Q: What does EAM (force field) give for Al2AgCu4 [R3m]?
A: The c44 is 25.63 GPa, the Poisson's ratio νH in the Hill approximation is 0.383, the longitudinal wave speed cL in a polycrystal is 4.492 km s⁻¹, the S-wave velocity of the polycrystalline material is 1.954 km s⁻¹ and the Debye temperature ΘD from the average sound velocity is 271.2 K.

Q: What does PET-OMAD-S (machine-learned potential) give for CaPt6B2 [P6/mmm]?
A: The c44 is 10.40 GPa and the Poisson's ratio νH in the Hill approximation is 0.398.

Task: estimate the HSE06 result for Mn5SeTe4 [I-4m2] (remark: not the ground state).
Answer: c44 17.99 GPa, largest atomic spin magnetic moment 4.710 μB, Poisson's ratio νH in the Hill approximation 0.361, longitudinal wave speed cL in a polycrystal 3.646 km s⁻¹, S-wave velocity of the polycrystalline material 1.702 km s⁻¹ and Debye temperature ΘD from the average sound velocity 180.4 K

Task: estimate the MACE-MPA-0+D3(BJ) (machine-learned potential) result for tetragonal Mg2N4SiSn [#82].
Answer: c44 118.1 GPa, Poisson's ratio νH in the Hill approximation 0.285, longitudinal wave speed cL in a polycrystal 7.593 km s⁻¹, S-wave velocity of the polycrystalline material 4.163 km s⁻¹ and Debye temperature ΘD from the average sound velocity 598.6 K

Task: estimate the rVV10 result for L12 Ni3Ge [Pm-3m].
Answer: c44 100.6 GPa, Poisson's ratio νH in the Hill approximation 0.304, longitudinal wave speed cL in a polycrystal 5.739 km s⁻¹, S-wave velocity of the polycrystalline material 3.045 km s⁻¹ and Debye temperature ΘD from the average sound velocity 446.8 K
Experiment gives Ni3Ge (Pm-3m) a C44 of 103 GPa (single crystal).

Task: estimate the SevenNet-0 (machine-learned potential) result for Co2Pt7 [P-31m].
Answer: c44 38.24 GPa, Poisson's ratio νH in the Hill approximation 0.387, longitudinal wave speed cL in a polycrystal 3.709 km s⁻¹, S-wave velocity of the polycrystalline material 1.591 km s⁻¹ and Debye temperature ΘD from the average sound velocity 218.0 K

Task: estimate the r²SCAN+rVV10 result for tetragonal lead(II) oxide (PbO) [#129].
Answer: c44 6.79 GPa and Poisson's ratio νH in the Hill approximation 0.282

Q: What does BEEF-vdW give for tetragonal Ga2WZn [#119] (remark: doubtful: differences from other cells or methods may come from unequal k-meshes, smearings or other settings)?
A: The c44 is 80.62 GPa.

Task: estimate the SevenNet-0 (machine-learned potential) result for tetragonal Co2Ga3Mn [#123] (remark: doubtful: it relaxed to a cell whose proportions differ from the given one's by over 8%).
Answer: c44 93.70 GPa, Poisson's ratio νH in the Hill approximation 0.323, longitudinal wave speed cL in a polycrystal 4.692 km s⁻¹, S-wave velocity of the polycrystalline material 2.400 km s⁻¹ and Debye temperature ΘD from the average sound velocity 345.6 K

Q: What does PET-OMat-S (machine-learned potential) give for tetragonal CoTi2Zn [#123]?
A: The c44 is 35.02 GPa, the Poisson's ratio νH in the Hill approximation is 0.382, the longitudinal wave speed cL in a polycrystal is 5.307 km s⁻¹, the S-wave velocity of the polycrystalline material is 2.319 km s⁻¹ and the Debye temperature ΘD from the average sound velocity is 320.8 K.

Q: What does r2SCAN give for tetragonal As3Ba2Pd2Pt2 [#119] (in the Ba2Pt2Pd2P3 lattice)?
A: The c44 is 44.43 GPa, the Poisson's ratio νH in the Hill approximation is 0.358, the longitudinal wave speed cL in a polycrystal is 4.474 km s⁻¹, the S-wave velocity of the polycrystalline material is 2.103 km s⁻¹ and the Debye temperature ΘD from the average sound velocity is 258.2 K.

Task: estimate the PBEsol result for tetragonal Ag5Hf4Zr [#123].
Answer: c44 67.96 GPa and Poisson's ratio νH in the Hill approximation 0.400